Computed values

Formula, Space group, Case, Functional, Remark, Theoretical band gap Eg [eV], observed
Sn4SSe2Te, I-4m2, -, hybrid DFT (HSE06), -, 0.0, -
Sr2Fe2O5, Pbcm, [010] axis strained uniaxially by +1.6%, r2SCAN+rVV10, -, 0.0, "Sr2Fe2O5 (Ima2): band gap = 2.0 eV (film, optical transmission edge)"
Pt5Ag, P4/mmm, -, r2SCAN+rVV10, -, 0.0, -
Mg2Y2Rh4SnSi3, P-1, P-1 atomic arrangement with 42% mixed pairs, HISS, -, 0.0, -
Co2Cu7Sn3, P3m1, -, TM, -, 0.0, -
Ag2MgSiSeTe3, Cm, -, hybrid DFT (HSE06), -, 1.4, -
CaInAsS, R3m, -, B1WC, -, 1.4, -
C6H8N2O2, P21/c, +1% isotropic strain within the (010) plane, r2SCAN+D4, -, 2.5, -
MnAlBSnO6, R3, with the lattice vectors of HgAlBSnO6, hybrid DFT (HSE06), "doubtful: a control may not isolate what it is meant to, or may not be quite as described", 3.1, -
InS (indium(II) sulfide), P63/mmc, under 2 GPa pressure, DD-r2SCANH, -, 2.1, "InS (β, orthorhombic, Pnnm) at ambient pressure: band gap = 2.07 eV (indirect)"
NaLi2LaBi2, P-3m1, -, GW (G0W0 from HSE06), -, 0.5, -
In2O3 (diindium trioxide), Cmc21, "+3% (001) biaxial strain, out-of-plane dimension fixed", GW (G0W0 from HSE06), -, 3.1, unstrained In2O3 (Ia-3): band gap = 2.6 eV
Hf3PtSe8, P-1, ordered variant in C2/m, r2SCAN+D3(BJ), -, 0.4, -
Ge3Sn4C3, R3m, under 5 GPa pressure, DFT (r2SCAN), -, 0.0, -
MnS2, P63mc, -2.4% biaxial strain in the (0001) plane, optB88-vdW, -, 0.0, unstrained MnS2 (Pa-3): band gap = 2.0 eV (approximate value quoted from Zhou et al.)
Sc6AsN5, P31m, -, hybrid DFT (HSE06), -, 2.8, -
TiNbCo2Cu, Ama2, -, DFT-LDA, -, 0.0, -
SiSe2, Ibam, -, DSH, -, 3.6, SiSe2 (phase not stated): band gap = 2.4 eV
CaLu2ZrO6, R3, -, mBJ, -, 5.6, -
Mg4Pb4Te3SSe4, P1, -, DFT (PBEsol), -, 0.5, -
RbKMgSnTe4, P4222, -, DFT (PBEsol), -, 0.5, -
AlVNb2O8, Cm, FM spin arrangement, hybrid DFT (HSE06), -, 2.6, -
Pb7S3Se3Te, R3m, "+2% (0001) biaxial strain, out-of-plane dimension fixed", MS-PBEl, -, 0.6, -
TlAgMnSnBr6, R3, -, hybrid DFT (HSE06), -, 3.1, -